CaF2-type CoSi2 | AM05 | ΔHf: -0.61 eV/atom [expt.: formation enthalpy = -102.9 kJ/mol]
La2Zr2O7 (Fd-3m) | revTPSS | ΔHf: -3.52 eV/atom [expt.: formation enthalpy = -4102 kJ/mol (powder, 298 K, high-temperature oxide melt drop solution calorimetry)]
α-Tl | optB88-vdW | compressional wave velocity vp: 1.87 km/s | shear wave velocity: 0.750 km/s | TD: 78.8 K [expt.: longitudinal speed of sound = 1630 m/s (hcp), transverse speed of sound = 480 m/s, Debye temperature = 96 K (moderate-temperature value)]
Heusler GaFeCo2 | DFT-LDA | ΔHf: -0.19 eV/atom [expt.: formation enthalpy = -103.2 kJ/mol (powder, 298 K, high-temperature direct synthesis calorimetry)]